crystal, symmetry, measured, theory, result
pyrochlore ytterbium titanate, -, a = 10.03 Å (pyrochlore), r2SCAN, lattice constant a 10.016 Å
cubic cesium lead trichloride, No. 221, a = 5.61 Å (cubic perovskite), vdW-DF3-opt2, lattice constant a 5.636 Å
monoclinic double perovskite Sr₂InNbO₆, -, "a = 5.733, b = 5.748 Å (X-ray powder diffraction, on the paper's own axes)", RPBE, lattice constant a 5.826 Å; lattice constant b 5.883 Å; lattice constant c 10.118 Å; cell angle β 125.26 degrees
rhombohedral cesium iodate, No. 160, "a = 6.605, c = 8.087 Å (296 K, diffraction)", vdW-DF3-opt2, lattice constant a 6.525 Å; lattice constant c 8.023 Å
Zn2MoO4(TeO3), P21, -, r²SCAN+D4, lattice constant a 5.153 Å; lattice constant b 8.314 Å; lattice constant c 7.220 Å; cell angle β 99.07 degrees
antifluorite potassium monoxide, -, a = 6.449 Å (antifluorite), optB88-vdW, lattice constant a 6.369 Å
monoclinic potassium wolframate, No. 12, "a = 12.39, b = 6.105, c = 7.56 Å (crystal structure determination, on the paper's own axes)", vdW-DF2, lattice constant a 12.547 Å; lattice constant b 6.213 Å; lattice constant c 7.669 Å; cell angle β 116.01 degrees
orthorhombic Pb₃(B₃O₇)(NO₃), No. 62, "a = 10.348, b = 7.891, c = 11.212 Å (293 K, diffraction, on the paper's own axes)", PBEsol, lattice constant a 10.406 Å; lattice constant b 8.072 Å; lattice constant c 11.019 Å
marcasite-type iron diselenide, No. 58, "a = 4.804, b = 5.784, c = 3.586 Å (diffraction, on the paper's own axes)", rev-vdW-DF2, lattice constant a 4.791 Å; lattice constant b 5.761 Å; lattice constant c 3.578 Å
GdB6, Pm-3m, a = 4.12 Å (D2_1 (CaB6 type)), rev-vdW-DF2, lattice constant a 4.104 Å
hetaerolite (zinc manganite), -, "a = 5.75, c = 9.17 Å (hetaerolite)", RPBE, lattice constant a 5.775 Å; lattice constant c 9.697 Å
tetragonal ScCu₂, No. 139, -, BLYP, lattice constant a 3.389 Å; lattice constant c 8.352 Å